Computed values

Within RPBE, a (110)-oriented surface of HfNiSi (F-43m, no. 216) (slab thickness = 4.0 Å) is found to have an electron affinity χ of 3.50 eV.
Within DFT-LDA, a sheet of NdLaBr4 (C2/m) (1 layer) (remark: doubtful) is found to have a density of states N(E) averaged over approximately EF ± 0.2 eV of 1.975 states/eV per atom and an electron spin polarization in an energy window around EF of 82.31 %.
Within optB88-vdW, Pb substituting for Sb (Pb_{Sb}) (5-fold site) in Sb₂SSeI₂ (P2₁/m, no. 11) (25% Pb-doped) is found to have a calculated largest gap near EF of 1.133 eV and a calculated energy of the lowest unoccupied state relative to the highest occupied state of 0.000 eV.
distrontium cuprate (Immm, no. 71) was studied in DFT (PBE), where its a equals 3.552 Å, its lattice parameter b equals 3.978 Å, its unit-cell parameter c equals 12.70 Å, its mass density equals 5.308 g/cm3, its ⟨dNN⟩ equals 2.154 Å and its shortest interatomic distance equals 1.965 Å. As measured, it has a = 12.709, b = 3.914, c = 3.499 Å (orthorhombic, linear Cu-O chains, powder X-ray diffraction, on the paper's own axes).
titanium monosilicide (Cmmm, no. 65) (biaxially strained by +0.8% in the (010) plane) was studied in DFT (PBEsol), where its density of states N(E) averaged over approximately EF ± 0.4 eV equals 0.593 states/eV per atom.
Within DFT-LDA, Co₂Ni₃Si₁₀ (Immm, no. 71) is found to have an average volume per atom of 12.5 Å³ per atom.
Within DFT (PBEsol), ε-Ti2N (P42/mnm) is found to have an average volume per atom of 12.0 Å³ per atom. When it is measured, the volume is 12.37 Å³/atom (diffraction).
A (100)-oriented surface of GeSc₂SeTe₃ (Imm2, no. 44) (slab thickness = 14.3 Å) was studied in DFT (PBE) (remark: doubtful: it includes the strain energy of another functional's geometry), where its surface energy equals 0.16 J m-2.